Simulation summary

When monoclinic Ga2O3 is calculated with HSE06@PBE, the theoretical E_gap is 4.02 eV. Experimentally, it has a band gap of 4.6 eV (beta, monoclinic, powder, 300 K, diffuse reflectance).
We ran revPBE on monoclinic ordered Hf0.5Zr0.5N in C2/m and found that its density of states within about 0.4 eV of the Fermi energy is 0.313 states/eV per atom.
When trigonal Mo3RuPt2Si3 in P3m1 is calculated with DFT (PBE), the ΔH_f is -0.14 eV atom⁻¹.
We ran MACE-MPA-0 (machine-learned potential) on tetragonal FeCo2Mn2 in I4/mmm and found that its Hill shear modulus is 90.72 GPa, its isotropic Young's modulus in the Voigt–Reuss–Hill (VRH) scheme is 227.6 GPa, its single-crystal elastic constant C11 is 295.2 GPa, its single-crystal elastic constant C12 is 34.84 GPa, its single-crystal elastic constant C13 is 122.5 GPa and its single-crystal elastic constant C33 is 246.0 GPa.